PBE+D3(BJ) predicts that GaNbSe4 [P2/m] (on the lattice of GaNbS4) has a density of states within about 0.2 eV of the Fermi level of 0.350 states/eV per atom.
PBEsol+U gives ordered Cd0.5Zn0.5S [P-4m2] (remark: without LO-TO splitting) a highest zone-center phonon frequency of 305 cm⁻¹.
SevenNet-l3i5+D3(BJ) (machine-learned potential) predicts that HfSSe [P3m1] (sheared by +6.75% between the [1-100] and [0001] axes) has an energy relative to the unstrained cell of 5.395 meV/atom and a shear stress of 1.135 GPa.
GGA-PBEsol predicts that Co2MnPd2 [R3m] (+2.4% equibiaxial strain in (0001), other strain components zero) (remark: doubtful) has a net magnetic moment of 1.5 μB per atom.
PET-MAD-S 1.6 (machine-learned potential) gives Sc5AlN6 [P2/m] a formation energy of -2.1 eV per atom.
RPBE gives AlB4Ti [Pmmm] a density of states within about 0.2 eV of the Fermi level of 0.154 states/eV per atom.
GGA-PBEsol gives CsRbMgSe2 [P-4m2] a calculated band gap of 1.3 eV.
r²SCAN predicts that CdHgS4Zn2 [P3m1] (P3m1 atomic arrangement with 30% mixed pairs) has a volume of 23 Å³ per atom.
GGA-PBEsol predicts that AsClFePd [Pmm2] has a density of states within about 0.2 eV of the Fermi level of 0.864 states/eV per atom, a mean Fermi velocity of 1.982 10⁵ m/s, a spin polarisation near the Fermi level of -39.36 % and a largest spin moment on one atom of 2.772 μB.
GGA-PBE gives MoTe4V [P-6m2] (ε_biax = +1.5% in the (0001) plane) a net magnetic moment of 0.1 μB per atom.
PET-OMAD-S (machine-learned potential) gives germanium telluride [F-43m] a volume of 36 Å³ per atom. In experiments on GeTe (Fm-3m), the volume is 26.81 Å³/atom (diffraction).
rigid-ion Morse (force field) predicts that Al2O6SrZr [I-42m] (external pressure of 5 GPa) has a volume of 10 Å³ per atom.
GGA-PBEsol gives ZrGeO4 [Pmn21] a formation energy of -2.6 eV per atom.
GGA-PBE predicts that GaNaTe2 [I4/mcm] (remark: doubtful: it includes the strain energy of another functional's geometry) has a formation energy of -0.6 eV per atom.
revTPSS predicts that LaYLu2O6 [Pm] has a volume of 13 Å³ per atom.
PET-OMAD-S (machine-learned potential) predicts that AsO10PSb2 [C2] (-1.5% uniaxial deformation along [001]) has a volume of 13 Å³ per atom.